{"compound": "AgAlSe₂", "space_group": "P3m1, trigonal", "method": "HSE06", "calculated smallest direct gap [eV]": 2.009, "observed": "AgAlSe2 (chalcopyrite, I-42d): band gap 2.55 eV"}
{"compound": "TiNbMoCu", "space_group": "F4̄3m, cubic", "system": "+0.5% (001) biaxial strain", "method": "r2SCAN", "remark": "without LO-TO splitting", "maximum zone-center phonon frequency (no LO-TO splitting) [cm^-1]": 237}
{"compound": "Ba₂Au₂CoO₂Se₂", "space_group": "I4/mmm, tetragonal", "system": "lattice fixed to that of Ba₂Ag₂CoO₂Se₂", "method": "rVV10", "net magnetic moment μ [μB per atom]": 0.25}
{"compound": "BaCaGeS₄", "space_group": "P2₁/m, monoclinic", "method": "r2SCAN", "unit-cell parameter a [angstrom]": 6.655, "cell length b [angstrom]": 6.760, "unit-cell parameter c [angstrom]": 8.394, "crystallographic density Dx [g/cm3]": 3.492, "average nearest-neighbor distance ⟨dNN⟩ [angstrom]": 2.418, "∠(a, c) of the conventional cell [degrees]": 107.7}
{"compound": "B2 NiAl", "system": "[110]–[001] shear strain: +1.5%", "method": "r2SCAN", "average nearest-neighbor distance ⟨dNN⟩ [angstrom]": 2.462, "minimum first-shell coordination distance d_min of Ni [angstrom]": 2.462, "maximum first-shell bond length around nickel [angstrom]": 2.497}
{"compound": "Pd₂Zn₃", "space_group": "R3̄m, rhombohedral", "method": "vdW-DF-C09", "volume [Å³/atom]": 13.7}
{"compound": "InGaSe₂", "space_group": "P2₁/m, monoclinic", "method": "r2SCAN", "enthalpy of formation [eV atom⁻¹]": -0.53}
{"compound": "InAlAsSb", "space_group": "Pmm2", "method": "PBEsol", "calculated bandgap [eV]": 0.18}
{"compound": "Cd₃Hg₅S₆Se₂", "space_group": "P3m1, trigonal", "method": "r2SCAN", "crystallographic density Dx [g/cm3]": 6.585, "average nearest-neighbor distance ⟨dNN⟩ [angstrom]": 2.571, "unit-cell parameter a [angstrom]": 4.222, "unit-cell parameter c [angstrom]": 27.62, "average distance from the Hg site to its 4 nearest neighbors [angstrom]": 2.589}
{"compound": "chalcopyrite AgTlSe2", "space_group": "I-42d", "method": "r2SCAN", "minimum optical phonon frequency ω_min at the Γ point (imaginary modes negative) [cm^-1]": 23.90}
{"compound": "Ca3AsBr3", "space_group": "Pm-3m", "method": "PET-OMat-S (machine-learned potential)", "volume [Å³/atom]": 30.3}
{"compound": "TlNbO3", "space_group": "R3m", "method": "HSE06", "calculated smallest direct gap [eV]": 2.746}
{"compound": "Ga₂Al₅As₇", "space_group": "R3m, rhombohedral", "method": "PBEsol", "mh* (harmonic average over directions) [mₑ]": 0.199, "polycrystalline shear modulus in the Voigt-Reuss-Hill approximation [GPa]": 40.57, "Young's modulus (Voigt–Reuss–Hill average) [GPa]": 102.3, "isotropic Poisson ratio (VRH)": 0.261, "empirically predicted hardness HV [GPa]": 6.126}
{"compound": "CH₄", "space_group": "C2/c, monoclinic", "system": "at p = 8 GPa", "method": "r2SCAN+rVV10", "volume [Å³/atom]": 5.6}
{"compound": "BiCuO₂", "space_group": "P6₃/mmc, hexagonal", "method": "PET-OMat-S+D3(BJ) (machine-learned potential)", "compression modulus [GPa]": 107}
{"compound": "C49-TiSi₂", "method": "LDA", "volume [Å³/atom]": 13.7, "observed": "TiSi2 (Fddd): volume 14.14 Å³/atom (diffraction)"}
{"compound": "MgPdO3", "space_group": "P6322", "method": "r2SCAN", "remark": "without LO-TO splitting", "maximum zone-center phonon frequency (no LO-TO splitting) [cm^-1]": 616}
{"compound": "Al₅Bi₂AsSe₃", "space_group": "Pmm2, orthorhombic", "method": "r2SCAN", "mh* (harmonic average over directions) [mₑ]": 0.253, "energy relative to the composition-weighted average of Al₅As₃Se₃ and Al₅Bi₃Se₃ in their Pmm2 forms [meV per atom]": 18.68}
{"compound": "BaTiN₂", "space_group": "P4/nmm, tetragonal", "method": "WC", "minimum optical phonon frequency ω_min at the Γ point (imaginary modes negative) [cm^-1]": 82.96}
{"compound": "ScZr3N", "space_group": "Pm-3m", "method": "LDA", "enthalpy of formation [eV atom⁻¹]": -0.90}
{"compound": "TaNb₃Mo₂C₃", "space_group": "P3m1, trigonal", "method": "LDA", "calculated bandgap [eV]": 0.00}
{"compound": "Rb2K2Na4Se3S", "space_group": "I4mm", "method": "PBEsol", "volume [Å³/atom]": 28.7}
{"compound": "Mg2SSe", "space_group": "R-3m", "system": "at 10 GPa", "method": "HSE06", "calculated bandgap [eV]": 3.08}
{"compound": "CaPdGa₂Ge", "space_group": "I4mm, tetragonal", "method": "r2SCAN", "volume [Å³/atom]": 19.2}